WC predicts that Al3InN4 (space group Pm-3m) (remark: doubtful: it includes the strain energy of another functional's geometry) has an enthalpy of formation of -0.73 eV per atom.
GGA-PBE gives NiMo (space group #123) (remark: without LO-TO splitting) an ω_max(Γ) of 235 cm-1.
GGA-PBE predicts that KMgSb (space group #129) has an effective mass of electrons of 0.28 m0.
AM05 predicts that SnGeO4 (space group #113) has a mean atomic volume of 11.1 A^3/atom.
GGA-PBEsol gives Zn2GeHfO6 (space group #146) a mean atomic volume of 10.6 A^3/atom.
r²SCAN gives CsNbWO6 (space group Imma) an enthalpy of formation of -2.64 eV per atom.
rigid-ion Morse (force field) gives Ca2ZrTiO6 (space group #160) (remark: doubtful) a frequency of the lowest Γ-point optical mode (negative values denote imaginary frequencies) of -200.8 cm-1.
RPBE gives beta-CuCl a Hill shear modulus of 10.66 GPa, an isotropic Young's modulus in the Voigt–Reuss–Hill (VRH) scheme of 29.23 GPa, a C11 of 50.95 GPa, a C12 of 31.41 GPa and a C13 of 28.19 GPa. Experimentally, CuCl (F-43m) has a Young's modulus of 24.8 GPa. Experimentally, CuCl (zincblende, F-43m) has a shear modulus of 8.78 GPa (Hill average from single-crystal stiffnesses, ultrasonic pulse).
GGA-PBEsol gives GaAlCO (space group #156) a cell parameter a of 3.280 Å, a lattice parameter c of 5.024 Å, a density ρ of 4.423 g/cc, an average nearest-neighbour interatomic distance of 1.940 Å, a distance from carbon to the closest atom in its first coordination shell of 1.927 Å and a maximum first-shell C–neighbour separation r_max of 1.945 Å.
PBE+D3(BJ) predicts that trigonal Te (space group #152) (-3% biaxial strain in the (0001) plane) has a frequency of the lowest Γ-point optical mode (negative values denote imaginary frequencies) of 74.26 cm-1.
r²SCAN gives beta-Y2Si2O7 (+2% uniaxial strain along [001]) a cell parameter a of 6.852 Å, a b-axis lattice constant of 8.917 Å, a lattice parameter c of 4.830 Å, a density ρ of 3.979 g/cc, an average nearest-neighbour interatomic distance of 1.743 Å and a distance from oxygen to the closest atom in its first coordination shell of 1.626 Å. In experiments on Y2Si2O7 (C2/m), a = 6.873, b = 8.97, c = 4.718 Å (298 K, on the paper's own axes). In experiments on unstrained Y2Si2O7 (keiviite, monoclinic, thortveitite group, C2/m), the density is 4.05 g/cm³.
HSE gives pyrargyrite (Ag3SbS3) (space group R3c) (at 1.5 GPa) a calculated bandgap of 1.48 eV. Experiment gives Ag3SbS3 (pyrargyrite, R3c) at ambient pressure a band gap of 1.8 eV.